First-principles data

[r2SCAN+rVV10] FePd4 (space group I4/m): formation energy from the elements = -0.1 eV/atom
[r²SCAN] Ti₃GaC (space group Cmcm, #63), Liᵢ: single-atom lithium binding energy in the host = -2.82 eV, intercalation voltage for one added Li atom = -2.82 V, relaxation volume Ω_rel of an interstitial lithium atom = 11.6 Å3, ΔM_tot of the cell on adding one Li atom = 0.00 Bohr magnetons
[a calculation of effective masses (r2SCAN on HSE06+D3's structure, without spin-orbit coupling)] In4Sb2S9 (space group P21/m): energy separation to the next band at the valence band maximum = 0.08 eV
[r²SCAN] Cu6ZrO8 (space group Fm-3m): bulk modulus B_0 = 150 GPa
[r2SCAN+rVV10] PbS2 (space group I4/mcm): average volume per atom = 23 A^3/atom
[r²SCAN] NdHfSbO₆ (space group P312, #149), (112̄2) face (remark: about 1.9 eV less on a face of like energy; 4f levels left out): depth of the conduction band minimum below the vacuum level in semilocal DFT = 2.82 eV, ionisation energy I at the semilocal level = 6.98 eV
[HSE] Sr₂ZnTeO₆ (space group C2/m, #12): calculated direct band gap = 3.46 eV [measured: band gap 4.14 eV (powder, 298 K, diffuse reflectance)]
[r²SCAN] Pd12AgBi3 (space group P4/mmm), (113) surface: E_surf = 1.2 J m⁻²
[r²SCAN] LaCuOTe (space group P4/nmm, #129), (001) face: E_surf = 0.7 J m⁻²
[HSE] Sr₃CaO₄ (space group Cmmm, #65): calculated direct band gap = 4.84 eV, calculated electronic band gap E_g with SOC included = 4.78 eV
[r²SCAN] Pd₂Cu₅Al (space group Pbam, #55): magnetic moment = 0.0 μB per atom
[r²SCAN] cubic perovskite SrMnO₃: bulk modulus B_0 = 193 GPa [measured: SrMnO3 (4-layer polytype, P63/mmc): bulk modulus 136 GPa (powder, compression in nitrogen medium to 40 GPa)]
[HSE] CdAlBiTe (space group Pmn2₁, #31): calculated direct band gap = 0.71 eV, calculated electronic band gap E_g with SOC included = 0.25 eV
[r²SCAN] Nb₂₇N (space group I4/mmm, #139), treated as non-magnetic: formation energy from the elements = -0.1 eV/atom
[r²SCAN] KCuO₂ (space group Cmcm, #63): calculated density = 3.24 g cm⁻³, formation energy with respect to competing phases = -81 meV/atom, E_coh per atom = 3.77 eV/atom
[r2SCAN, against HSE06's band edges] Li₅TaO₅ (space group C2/m, #12), Ge_Ta: energy of the defect's acceptor level (E_VBM = 0) = 1.59 eV, ionization energy of the deepest defect level, measured from the nearer band edge = 1.59 eV
[r²SCAN] LiLaO2 (space group P21/c): average volume per atom = 13 A^3/atom
[r2SCAN (on a learned potential's structures, which DFT didn't relax again where its forces were small, with any size correction from that potential's own relaxations)] TaBO4 (space group I41/amd): E_m (Cu_i, lowest-barrier path) = 0.064 eV
[r²SCAN] Ca₃MgTe₄ (space group R3̄m, #166), (011̄8) face: valence band maximum below the vacuum level = 5.0 eV
[r2SCAN+rVV10] Pb₃₁SnSe₃₂ (space group Pm3̄m, #221): magnetic moment = 0.0 μB per atom
[r²SCAN] Ti₃NbAl₂ (space group P3̄m1, #164), (101̄2) face: E_vac − E_F = 4.3 eV
[r2SCAN+rVV10] CdSbO₃ (space group R3, #146): magnetic moment = 0.0 μB per atom
[r2SCAN+U] Y₂Cu₂O₅ (space group Pna2₁, #33), (001) face: E_surf = 1.1 J m⁻²
[r²SCAN] Ta₄V₉ (space group R3̄m, #166): bulk modulus B_0 = 196 GPa